Within evGW0@r2SCAN, Co8P8Se3Te5 [#1] (-3% biaxial strain parallel to (001), zero out-of-plane strain) is found to have a computed lowest direct bandgap of 1.263 eV. MoP2Ti [#194] was studied in DFT (PBEsol), where its bulk modulus B equals 188 GPa. AsSbSiZn [#24] was studied in hybrid DFT (HSE06), where its computed energy gap equals 1.06 eV. PSc2Se [#59] (+1.5% biaxial strain parallel to (001), zero out-of-plane strain) was studied in DFT (r2SCAN), where its computed energy gap equals 0.00 eV. ordered Zr0.5Ti0.5N [#8] was studied in DFT (LDA), where its computed energy gap equals 0.00 eV. Within DFT (PBEsol), InS2Sc [#194] ((10-10) in-plane biaxial strain of -0.5%) (remark: doubtful: the gap is so narrow that the bands may be inverted) is found to have a m_e* of 0.37 m_0. C2Ge5SiSn2 [#8] ((001) in-plane biaxial strain of +2%) was studied in DFT (PBEsol), where its mean atomic volume equals 19.9 Å^3/atom. Within DFT (r2SCAN), ordered Sn0.0625Ge0.75Si0.1875 [#6] is found to have a mean atomic volume of 22.9 Å^3/atom. defect chalcopyrite mercury gallium selenide [#82] was studied in DFT (r2SCAN), where its m_e* equals 0.14 m_0. Within MACE-MPA-0 (machine-learned potential), Ir2NbRu [#63] (remark: without LO-TO splitting) is found to have a highest-frequency Γ mode without LO–TO splitting of 209 cm^-1. Within DFT (PBEsol), PbSn2Te3 [#164] is found to have a ΔH_f of -0.32 eV/atom. Within DFT (r2SCAN), ordered Sn0.4Ge0.6Se [#71] ((001) in-plane biaxial strain of -3%) is found to have a mean atomic volume of 23.2 Å^3/atom. monoclinic barium bismuthate [#12] ((001) in-plane biaxial strain of +1.5%) was studied in DFT (r2SCAN), where its mean atomic volume equals 16.9 Å^3/atom. Experiment gives unstrained BaBiO3 (C2/m) a volume of 16.35 Å³/atom (diffraction). Ti3Co2PtSi3 [Cm] (+3% uniaxial strain along [001]) was studied in DFT (PBEsol), where its N(E) within ~0.2 eV of E_F equals 0.711 states/eV per atom, its E_strain equals 6.379 meV atom⁻¹ and its longitudinal stress in uniaxial tension (+) or compression (−) equals 4.820 GPa. Within HSE06+D3, C14H12N2O4 [#2] ((001) in-plane biaxial strain of +1.6%) is found to have a maximum distance from O to its first-shell neighbors of 1.225 Å and a strain component in the direction normal to (001) of -2.334 %. Within HSE06+D3(BJ), NbSSe7W3 [#156] (remark: doubtful: it includes the strain energy of another functional's geometry) is found to have a ΔH_f of -0.73 eV/atom. C5OsSe5 [#15] (cell parameters taken from C5FeSe5) was studied in hybrid DFT (HSE06), where its computed lowest direct bandgap equals 1.859 eV. Within evGW0@r2SCAN, C16H4Cl4N4 [#2] is found to have a computed lowest direct bandgap of 3.342 eV. hafnium germanate [#65] was studied in hybrid DFT (HSE06) (remark: doubtful: two programs disagree under PBEsol), where its optical constant n at 193 nm equals 2.360. Within DFT (r2SCAN), NiPd2RuSi4 [#6] (+1% [010] uniaxial strain, lateral dimensions fixed) is found to have an average nearest-neighbor distance of 2.385 Å, a min. Ru–1NN distance of 2.431 Å and a maximum distance from Ru to its first-shell neighbors of 2.514 Å. Within WC, ordered HgTe0.5S0.5 [#123] is found to have a N(E) within ~0.2 eV of E_F of 0.494 states/eV per atom and an avg. Fermi velocity v_F of 6.587 10⁵ m/s. Within PET-OMat-S (machine-learned potential), kesterite CdCu2GeSe4 is found to have a mean atomic volume of 24.0 Å^3/atom. Within PET-OMat-S (machine-learned potential), Co2Nb3Si4W [#5] is found to have a min. optical phonon freq. at Γ (imag. as negative) of 80.81 cm^-1. CdP2Rb2Sr [#115] was studied in WC (remark: doubtful: it includes the strain energy of another functional's geometry), where its ΔH_f equals -0.55 eV/atom. Within hybrid DFT (HSE06), AcFeH6Li [#156] is found to have a computed energy gap of 2.82 eV. Within r2SCAN+rVV10, Ge5Ni4V2 [#72] is found to have a N(E) within ~0.4 eV of E_F of 0.638 states/eV per atom. Within DFT (r2SCAN), antipolar orthorhombic hafnium oxide (uniaxially strained by +1% along [100]) is found to have a maximum distance from Hf to its first-shell neighbors of 2.203 Å and a mean lateral strain ε_lat of -0.230 %. Within hybrid DFT (HSE06), Ba5Hf4Se13 [I4/mmm] is found to have a computed lowest direct bandgap of 1.268 eV. strontium thioaluminate [#97] was studied in DFT (LDA) (remark: without LO-TO splitting), where its highest-frequency Γ mode without LO–TO splitting equals 518 cm^-1. Within DFT (LDA), MnPPd [#59] (↑↑↓↓ spin order) is found to have a largest local magnetic moment (spin contribution) of 1.273 μB. Within DFT (PBEsol), Ge4NiPt3Zr4 [#6] (+3% [010] uniaxial strain, lateral dimensions fixed) is found to have a N(E) within ~0.4 eV of E_F of 0.373 states/eV per atom, an E_strain of 11.73 meV atom⁻¹ and a longitudinal stress in uniaxial tension (+) or compression (−) of 7.590 GPa. Within DFT (r2SCAN), Ag10AlCd [#12] is found to have a computed energy gap of 0.00 eV.